First-principles data

rock-salt CaSe [Fm$\bar{3}$m, #225], P = 4 GPa; PBEsol+D3; computed smallest direct gap: 2.897 eV; vs lab value: CaSe (Fm-3m) at ambient pressure: smallest direct gap = 4.9 eV
rutile SnO2 [P42/mnm]; GW (G0W0@PBE); computed smallest direct gap: 2.367 eV; vs lab value: band gap = 3.5 eV (rutile)
ZnO; HSE06; computed smallest direct gap: 2.515 eV; vs lab value: band gap = 3.4 eV (0 K)
ZnSiN$_2$ [P3m1, #156]; HSE06@PBE; computed smallest direct gap: 2.232 eV
KTaO$_3$ [Pm$\bar{3}$m, #221], under biaxial strain of +2.4% in the (001) plane; PBE; computed smallest direct gap: 2.600 eV; vs lab value: unstrained KTaO3 (Pm-3m): smallest direct gap = 4.35 eV (single crystal, spectroscopic ellipsometry)
Zn$_2$STe [P3m1, #156], P = 0.5 GPa; PBE0@PBE; computed smallest direct gap: 1.849 eV
MgBe$_2$N$_2$ [P$\bar{3}$m1, #164]; PBE0; computed smallest direct gap: 7.188 eV
GaBAs2 [R3m]; r2SCAN; computed smallest direct gap: 0.603 eV
Si$_2$GeSn [P$\bar{4}$m2, #115], under biaxial strain of -1.5% in the (001) plane; r2SCAN; computed smallest direct gap: 0.525 eV
hexagonal Na$_3$Sb; PBEsol; computed smallest direct gap: 0.418 eV; vs lab value: band gap = 1.1 eV (hexagonal, n-type photocathode)
h-ScN [P63/mmc]; PBE0; computed smallest direct gap: 2.994 eV; vs lab value: ScN (rock-salt, Fm-3m): smallest direct gap = 2.1 eV
zinc-blende ZnS [F$\bar{4}$3m, #216], P = 5 GPa; GW (G0W0@PBE); computed smallest direct gap: 3.655 eV; vs lab value: ZnS (zincblende, F-43m) at ambient pressure: band gap = 3.68 eV (300 K)
MgZnSe$_2$ [P3m1, #156]; LDA; computed smallest direct gap: 1.570 eV
B1 SrS, +2.4% uniaxial deformation along [111]; r2SCAN; computed smallest direct gap: 3.386 eV; vs lab value: unstrained SrS (NaCl type, Fm-3m): smallest direct gap = 4.83 eV (single crystal, 2 K, direct gap at X point)
hexagonal diamond Si [P6$_3$/mmc, #194], shear strain of +0.75% between the [1$\bar{1}$00] and [11$\bar{2}$0] directions; HSE06@PBE; computed smallest direct gap: 1.655 eV; vs lab value: unstrained Si (phase not stated): smallest direct gap = 3.4 eV (4.2 K, at Γ point)
alpha-MgH$_2$ [P4$_2$/mnm, #136], P = 5 GPa; HSE06@PBE; computed smallest direct gap: 6.052 eV
rhombohedral Al$_4$C$_3$, under biaxial strain of +0.5% in the (0001) plane; PBE; computed smallest direct gap: 1.993 eV
InAlN2 [R-3m]; HSE06; computed smallest direct gap: 3.583 eV; vs lab value: Al0.5In0.5N (alloy, wurtzite, P63mc): optical gap = 2.56 eV (film, sputtered on sapphire, degenerate n-type 10^20-10^21 cm-3, Burstein-Moss shifted)
hexagonal LiO; GW (G0W0@PBE); computed smallest direct gap: 5.326 eV; vs lab value: optical gap = 3.0 eV (powder, 295 K, UV/Vis diffuse reflectance)
Al4AsSb3 [P-4m2]; PBE0; computed smallest direct gap: 2.188 eV
Cs$_2$NiF$_6$ [Fm$\bar{3}$m, #225]; LDA; computed smallest direct gap: 1.807 eV
GaAl$_3$N$_4$ [I$\bar{4}$2m, #121], under biaxial strain of -1.5% in the (100) plane; HSE06@PBE; computed smallest direct gap: 4.592 eV; vs lab value: Al0.75Ga0.25N (alloy, wurtzite, P63mc): band gap = 5.25 eV (film, 300 K, deep-UV photoluminescence)
KYS2 [R-3m], +1.5% biaxial strain in the (0001) plane; HSE06@PBE; computed smallest direct gap: 4.162 eV
cubic BP, P = 10 GPa; PBEsol; computed smallest direct gap: 3.461 eV; vs lab value: BP (F-43m): smallest direct gap = 4.25 eV (film, photo- and electroreflectance)
zinc-blende AlP [F$\bar{4}$3m, #216], under biaxial strain of -1.2% in the (001) plane; GW (G0W0@PBE); computed smallest direct gap: 4.266 eV; vs lab value: unstrained AlP (cubic, F-43m): smallest direct gap = 3.6 eV (4.2 K, at Γ point)
cubic BAs [F-43m], -2.25% uniaxial strain along [110]; HSE06@PBE; computed smallest direct gap: 3.720 eV; vs lab value: unstrained BAs (F-43m): smallest direct gap = 4.12 eV (298 K, ellipsometry)
MgO; GW (G0W0@LDA); computed smallest direct gap: 7.502 eV; vs lab value: band gap = 7.8 eV
delafossite CuRhO$_2$, +1.6% equibiaxial strain in (0001), other strain components zero; HSE06; computed smallest direct gap: 3.010 eV
NaNbSe$_2$ [P6$_3$/mmc, #194]; PBE0@PBE; computed smallest direct gap: 2.391 eV
layered LiCoO2 [R-3m], at 10 GPa; LDA; computed smallest direct gap: 1.024 eV
AlN, -2.25% axial strain along [11$\bar{2}$0] at fixed cross-section; GW (G0W0@PBEsol); computed smallest direct gap: 6.047 eV; vs lab value: unstrained AlN (2H, P63mc): band gap = 6.2 eV (direct)
wurtzite SiC, under biaxial strain of +3% in the (0001) plane; PBE0@PBE; computed smallest direct gap: 5.293 eV; vs lab value: unstrained SiC (cubic, F-43m): smallest direct gap = 6.0 eV (300 K)